DFT results

When Au2N4TeSe [P-1] (P-1 ordering, 100% unlike pairs) is calculated with rev-vdW-DF2, the volume is 25.7 Å^3/atom.
When Li2MgY3S6 [C2/m] is calculated with PET-MAD-S 1.6 (machine-learned potential), the volume is 19.9 Å^3/atom.
We ran GGA-PBEsol on bcc copper and found that its volume is 11.4 Å^3/atom. When Cu (Fm-3m) is measured, the volume is 11.81 Å³/atom (diffraction).
When FePtNi14 [Amm2] ((100) in-plane biaxial strain of -2.25%) is calculated with EAM (force field), the volume is 10.7 Å^3/atom.
When Mn2Fe3Co2Pt [C2/m] is calculated with PET-OMat-S (machine-learned potential), the volume is 12.6 Å^3/atom.
We ran HSE on Hf2TaW6 [C2/m] and found that its volume is 17.0 Å^3/atom.
When Ti4O5 [I4/m] ((001) in-plane biaxial strain of +2%) is calculated with GFN1-xTB (tight binding), the volume is 10.1 Å^3/atom.
When Ta3Cu [Cmmm] (external pressure of 8 GPa) is calculated with EAM (force field), the volume is 15.6 Å^3/atom.
We ran rVV10 on W5Se6Te4 [P-3m1] and found that its volume is 23.5 Å^3/atom.
We ran MACE-MPA-0 (machine-learned potential) on cadmium zirconate [R-3] and found that its volume is 13.9 Å^3/atom.
When C10H4F3NO2S [P2_1/c] (external pressure of 8 GPa) is calculated with PET-OMat-S+D3(BJ) (machine-learned potential), the volume is 8.6 Å^3/atom. Experimentally, C10H4F3NO2S (P21/c) at ambient pressure has a volume of 11.35 Å³/atom (120 K, diffraction).
When TiMnCo4 [F-43m] is calculated with r²SCAN (remark: doubtful), the volume is 12.2 Å^3/atom.
When Ga2Al8P4Sb5As [C2] ((001) in-plane biaxial strain of +2%) is calculated with CHGNet 0.3.0 (machine-learned potential), the volume is 25.1 Å^3/atom.
We ran LDA on AsAlNSb [P3m1] and found that its volume is 19.8 Å^3/atom.
We ran GGA-PBEsol on Zr4PtIn2Ga [I4mm] and found that its volume is 19.6 Å^3/atom.
When MgTaCu4 [F-43m] is calculated with optB88-vdW, the volume is 13.9 Å^3/atom.
We ran GGA-PBEsol on CaLaIr3Rh [R-3m] and found that its volume is 18.0 Å^3/atom.
When LiBa2O6Br [Fm-3m] is calculated with MACE-MPA-0 (machine-learned potential), the volume is 13.6 Å^3/atom.
We ran WC on Sc4CAs2 [I4/mmm] and found that its volume is 18.3 Å^3/atom.
We ran vdW-DF2 on Cu4Zn2SnGeSe8 [C2] (external pressure of 1 GPa) and found that its volume is 25.2 Å^3/atom.
When TiTa5NiPt [Pmm2] is calculated with SevenNet-0 (machine-learned potential), the volume is 16.9 Å^3/atom.
We ran PET-OMat-S (machine-learned potential) on LuIn2BiTe4 [P2/m] and found that its volume is 34.3 Å^3/atom.
We ran r2SCAN+rVV10 on Nb2MoReSe8 [P3m1] and found that its volume is 21.5 Å^3/atom.
When MgCd2Zn3Te6 [Cm] ((010) in-plane biaxial strain of -0.75%) is calculated with r²SCAN, the volume is 31.3 Å^3/atom.
We ran EAM (force field) on PtCo7 [P-6m2] and found that its volume is 11.4 Å^3/atom.
When ordered Sn0.5Ge0.5 [Pmma] is calculated with mBEEF, the volume is 29.0 Å^3/atom.
When ordered Ta0.5Nb0.5Pd2 [Cmmm] ((001) in-plane biaxial strain of -1%) is calculated with HSEsol, the volume is 15.2 Å^3/atom.
We ran GGA-PBEsol on La2YLuO6 [Pm] and found that its volume is 14.4 Å^3/atom.
When Co3Zn2Sn [P-3m1] is calculated with PET-OMat-S (machine-learned potential), the volume is 13.0 Å^3/atom.
We ran rev-vdW-DF2 on ScSb3Se6 [R-3m] and found that its volume is 26.5 Å^3/atom.
We ran rSCAN on ordered Si0.125Ge0.875 [P-4m2] and found that its volume is 22.5 Å^3/atom.
We ran GGA-PBEsol on SnPbHg6Se6Te2 [Pm] and found that its volume is 24.9 Å^3/atom.